NbV2C [Cmcm] by r²SCAN => λ_ep 0.24, relative contribution of the three lowest phonon branches to λ 23 %, T_c 0.00 K, anisotropic superconducting transition temperature 0.00 K, electronic heat capacity coefficient renormalised by electron-phonon coupling 4.9 mJ/(K² mol of formula units), N(E_F) for both spins 0.42 per eV per atom
hexagonal NbGe2 [No. 180] by r²SCAN => λ_ep 0.70, relative contribution of the three lowest phonon branches to λ 14 %, T_c 5.8 K, anisotropic superconducting transition temperature 5.8 K, McMillan T_c 6.1 K, critical temperature T_c estimated with the Allen–Dynes equation 6.3 K; vs measured: electron–phonon coupling constant 0.51 (single crystal, by McMillan's formula, inverted McMillan equation), superconducting temperature 2 K (roughly, by heat capacity, on a single crystal)
tetragonal Al2Zr3 [No. 136] by r²SCAN => λ_ep 0.98, relative contribution of the three lowest phonon branches to λ 25 %, T_c 8.0 K, anisotropic superconducting transition temperature 9.3 K, McMillan T_c 8.3 K, critical temperature T_c estimated with the Allen–Dynes equation 8.7 K
orthorhombic ScSi3 [No. 63] by r²SCAN => λ_ep 0.47, relative contribution of the three lowest phonon branches to λ 14 %, T_c 1.4 K, anisotropic superconducting transition temperature 1.7 K, McMillan T_c 1.6 K, critical temperature T_c estimated with the Allen–Dynes equation 1.6 K
padmaite (PdBiSe) by r²SCAN => λ_ep 0.40, relative contribution of the three lowest phonon branches to λ 10 %, T_c 0.21 K, anisotropic superconducting transition temperature 0.23 K, McMillan T_c 0.25 K, critical temperature T_c estimated with the Allen–Dynes equation 0.25 K; vs measured: superconducting temperature 1 K
TiCr2 [Fd-3m] by r²SCAN => λ_ep 0.24, relative contribution of the three lowest phonon branches to λ 19 %, T_c 0.00 K, anisotropic superconducting transition temperature 0.00 K, electronic heat capacity coefficient renormalised by electron-phonon coupling 4.0 mJ/(K² mol of formula units), N(E_F) for both spins 0.46 per eV per atom
hexagonal Sc5Si3 [No. 193] by r²SCAN => λ_ep 0.28, relative contribution of the three lowest phonon branches to λ 22 %, T_c 0.00 K, anisotropic superconducting transition temperature 0.00 K, electronic heat capacity coefficient renormalised by electron-phonon coupling 15 mJ/(K² mol of formula units), N(E_F) for both spins 0.62 per eV per atom
tetragonal SnSrP [No. 129] by r²SCAN => λ_ep 0.59, relative contribution of the three lowest phonon branches to λ 55 %, T_c 1.3 K, anisotropic superconducting transition temperature 1.7 K, McMillan T_c 1.5 K, critical temperature T_c estimated with the Allen–Dynes equation 1.5 K; vs measured: electron–phonon coupling constant 0.55 (tetragonal CaGaN type, single crystal, by McMillan's formula, heat capacity with inverted McMillan formula), superconducting temperature 2.3 K (by heat capacity, on a single crystal)
orthorhombic ZnY4Te3 [No. 65] by r²SCAN => λ_ep 0.19, relative contribution of the three lowest phonon branches to λ 21 %, T_c 0.00 K, anisotropic superconducting transition temperature 0.00 K, electronic heat capacity coefficient renormalised by electron-phonon coupling 7.1 mJ/(K² mol of formula units), N(E_F) for both spins 0.32 per eV per atom
tetragonal Ag2SmSi2 [No. 139] by r²SCAN => λ_ep 0.20, relative contribution of the three lowest phonon branches to λ 19 %, SC transition temperature with 4f magnetism ignored 0.00 K, T_c (anisotropic gap, no 4f moments) 0.00 K, electronic heat capacity coefficient renormalised by electron-phonon coupling 2.8 mJ/(K² mol of formula units), N(E_F) for both spins 0.19 per eV per atom
orthorhombic AlZr3N [No. 63] by r²SCAN => λ_ep 0.37, relative contribution of the three lowest phonon branches to λ 17 %, T_c 0.23 K, anisotropic superconducting transition temperature 0.24 K, McMillan T_c 0.26 K, critical temperature T_c estimated with the Allen–Dynes equation 0.26 K
cubic PdMg2 [No. 227] by r²SCAN => λ_ep 0.27, relative contribution of the three lowest phonon branches to λ 10 %, T_c 0.00 K, anisotropic superconducting transition temperature 0.00 K, electronic heat capacity coefficient renormalised by electron-phonon coupling 3.3 mJ/(K² mol of formula units), N(E_F) for both spins 0.37 per eV per atom
cubic ScY6Se8 [No. 225] by r²SCAN => λ_ep 0.42, relative contribution of the three lowest phonon branches to λ 5 %, T_c 0.38 K, anisotropic superconducting transition temperature 0.58 K, McMillan T_c 0.42 K, critical temperature T_c estimated with the Allen–Dynes equation 0.43 K
orthorhombic Ta3B4 [No. 71] by PBEsol + SOC => λ_ep 0.36, relative contribution of the three lowest phonon branches to λ 24 %, T_c 0.19 K, anisotropic superconducting transition temperature 0.23 K, McMillan T_c 0.23 K, critical temperature T_c estimated with the Allen–Dynes equation 0.23 K
cubic Al2Ru3La5 [No. 199] by r²SCAN => λ_ep 0.66, relative contribution of the three lowest phonon branches to λ 12 %, T_c 2.2 K, anisotropic superconducting transition temperature 2.2 K, McMillan T_c 2.4 K, critical temperature T_c estimated with the Allen–Dynes equation 2.5 K
monoclinic Rh2SrAs2 [No. 14] by PBEsol => λ_ep 0.31, relative contribution of the three lowest phonon branches to λ 13 %, T_c 0.00 K, anisotropic superconducting transition temperature 0.00 K, electronic heat capacity coefficient renormalised by electron-phonon coupling 4.9 mJ/(K² mol of formula units), N(E_F) for both spins 0.31 per eV per atom
tetragonal TlPd5As [No. 123] by PBEsol + SOC => λ_ep 0.11, relative contribution of the three lowest phonon branches to λ 27 %, T_c 0.00 K, anisotropic superconducting transition temperature 0.00 K, electronic heat capacity coefficient renormalised by electron-phonon coupling 2.7 mJ/(K² mol of formula units), N(E_F) for both spins 0.15 per eV per atom
tetragonal ZnAu4AgMg2 [No. 123] by PBEsol + SOC => λ_ep 0.36, relative contribution of the three lowest phonon branches to λ 32 %, T_c 0.00 K, anisotropic superconducting transition temperature 0.00 K, electronic heat capacity coefficient renormalised by electron-phonon coupling 7.3 mJ/(K² mol of formula units), N(E_F) for both spins 0.28 per eV per atom
Nb5B6 [Cmmm] by r²SCAN => λ_ep 0.33, relative contribution of the three lowest phonon branches to λ 15 %, T_c 0.11 K, anisotropic superconducting transition temperature 0.14 K, McMillan T_c 0.12 K, critical temperature T_c estimated with the Allen–Dynes equation 0.12 K
cubic AlCu2Sc [No. 225] by r²SCAN => λ_ep 0.30, relative contribution of the three lowest phonon branches to λ 54 %, T_c 0.00 K, anisotropic superconducting transition temperature 0.00 K, electronic heat capacity coefficient renormalised by electron-phonon coupling 4.5 mJ/(K² mol of formula units), N(E_F) for both spins 0.36 per eV per atom
tetragonal Pd2BaAs2 [No. 123] by r²SCAN => λ_ep 0.43, relative contribution of the three lowest phonon branches to λ 42 %, T_c 0.30 K, anisotropic superconducting transition temperature 0.36 K, McMillan T_c 0.35 K, critical temperature T_c estimated with the Allen–Dynes equation 0.35 K; vs measured: Pd2BaAs2 (I4/mmm): superconducting temperature 3.85 K (by resistivity and magnetic susceptibility, on a single crystal)
tetragonal In3BiTe2 [No. 139] by PBEsol + SOC => λ_ep 0.60, relative contribution of the three lowest phonon branches to λ 27 %, T_c 1.2 K, anisotropic superconducting transition temperature 1.3 K, McMillan T_c 1.4 K, critical temperature T_c estimated with the Allen–Dynes equation 1.5 K
tetragonal VHfSi [No. 129] by r²SCAN => λ_ep 0.19, relative contribution of the three lowest phonon branches to λ 20 %, T_c 0.00 K, anisotropic superconducting transition temperature 0.00 K, electronic heat capacity coefficient renormalised by electron-phonon coupling 3.1 mJ/(K² mol of formula units), N(E_F) for both spins 0.37 per eV per atom
Co3Pd [P63/mmc] by PBEsol => minority-spin electron-phonon coupling constant λ 0.34, electron–phonon transport coupling constant λ_tr for minority-spin carriers 0.35